DFT results

crystal & symmetry & case & measured & method & remark & result \\
\hline
InGaAl₂AsSb₃ & Pm & +2% uniaxial strain along [010] & - & PBEsol & - & E(ε) − E(0) 2.513 meV atom⁻¹; uniaxial stress (tension positive) 1.408 GPa \\
Ga₂Al₂Sb₃P & P3m1 & - & - & PBEsol & - & lattice parameter along the a axis 4.206 Å; cell length c 13.88 Å; ρ_calc 4.607 g/cm^3; mean distance to the closest neighbouring atom 2.540 Å; shortest Al–neighbor distance in the first coordination shell 2.506 Å; longest center-to-vertex distance in the Al coordination polyhedron 2.682 Å \\
VW & Pm3̄m & - & - & MACE-MPA-0 (machine-learned potential) & - & energy difference ΔE with respect to the Cmmm ordered configuration -5.924 meV atom⁻¹ \\
spinel MgV₂O₄ & Fd3̄m & - & - & PBEsol & not the ground state; doubtful: it includes the strain energy of another functional's geometry & formation enthalpy -2.44 eV per atom \\
HfCoSi & F-43m & at 16 GPa & - & r2SCAN & - & calculated band gap Eg 0.00 eV \\
ordered Hf₀.₅Zr₀.₅Br₄ & P2 & - & - & PET-MAD-S 1.6+D3(BJ) (machine-learned potential) & - & formation enthalpy -1.81 eV per atom \\
low quartz (silica) & - & - & SiO2 (P42/mnm): optical gap = 8.75 eV (single crystal, 290 K, optical absorption threshold) & HSE06@PBE & - & calculated direct band gap 7.968 eV \\
YIr₂Si₂ & I4/mmm & - & a = 4.048 Å (ThCr2Si2-type (low-temperature polymorph), 300 K, powder XRD) & PBEsol & - & ρ_calc 10.87 g/cm^3; mean distance to the closest neighbouring atom 2.532 Å; lattice parameter along the a axis 4.041 Å; cell length c 9.907 Å; mean Y-site bond distance (CN = 16) 3.148 Å \\
CdZn₂O₃ & Cm & +2% uniaxial strain along [010], other dimensions held & - & PBEsol & - & E(ε) − E(0) 1.977 meV atom⁻¹; uniaxial stress (tension positive) 3.193 GPa \\
Ti4Co7Ge6 & Im-3m & at 2 GPa & - & PBE & doubtful & density of states within about 0.4 eV of the Fermi energy 0.601 states/eV per atom \\
Pb₃SnTi₂O₉ & P4/mmm & - & - & AM05 & doubtful & direction-averaged hole mass mh (harmonic mean) 0.497 m_0 \\
Ir3Co7 & P3m1 & at 5 GPa & - & PET-OMat-S (machine-learned potential) & - & mean atomic volume 12.0 Å3/atom \\
Zr₂TiNiSi₄ & Pm & -2% uniaxial strain along [010] & - & PBE & - & longest center-to-vertex distance in the Zr coordination polyhedron 3.500 Å; mean ε_trans 0.701 % \\
ordered Mg₀.₅Zn₀.₅O & R3m & -1.5% biaxial strain in the (0001) plane & - & PBE & - & ε⊥ (normal to the (0001) plane) 1.033 % \\
cubic lanthanum aluminate & - & +2% biaxial strain in the (111) plane, other dimensions held & - & PBEsol & - & me* 0.56 m_0 \\
ordered InP₀.₅As₀.₅ & R3m & - & - & revPBE+D3(BJ) & doubtful: the gap is so narrow that the bands may be inverted & me* 0.03 m_0 \\
MoTe2 & - & sheet, +3% uniaxial strain along a shortest lattice vector & - & PBE & - & lattice parameter along the a axis 3.593 Å; cell parameter along the b axis 6.311 Å; mean distance to the closest neighbouring atom 2.764 Å; thickness d from the bottommost to the topmost atom 4.138 Å; shortest Te–neighbor distance in the first coordination shell 2.727 Å; longest center-to-vertex distance in the Te coordination polyhedron 2.846 Å \\
W₂Ta₂S₅Se₃ & P3m1 & - & - & rev-vdW-DF2 & - & calculated band gap Eg 0.00 eV \\
Ca₂CuAsO₄ & P4/mmm & - & - & MACE-MPA-0 (machine-learned potential) & - & Voigt–Reuss–Hill shear modulus 43.71 GPa; polycrystalline Young's modulus (Hill) 114.2 GPa; elastic modulus C11 230.7 GPa; elastic modulus C12 144.2 GPa; elastic modulus C13 24.89 GPa; elastic modulus C33 129.0 GPa \\
InBiPCl & - & nanosheet & - & MACE-MPA-0 (machine-learned potential) & - & average two-dimensional elastic modulus E2D 24.18 N/m \\
zinc-blende CuCl & F-43m & - & electron mass = 0.5 m_e (quoted handbook value) & PBE+U & - & me* 0.31 m_0 \\
ordered Mg₀.₂₅Zn₀.₇₅S & Pm3̄m & at 10 GPa & - & SevenNet-0 (machine-learned potential) & - & mean atomic volume 15.4 Å3/atom \\
NaAuRe₂O₈ & I4̄ & - & - & r2SCAN & - & lattice parameter along the a axis 5.378 Å; cell length c 11.49 Å; ρ_calc 7.196 g/cm^3; mean distance to the closest neighbouring atom 1.872 Å \\
Sn4Se5S3 & Cm & - & - & PBEsol & doubtful: the gap is so narrow that the bands may be inverted & direction-averaged hole mass mh (harmonic mean) 0.608 m_0 \\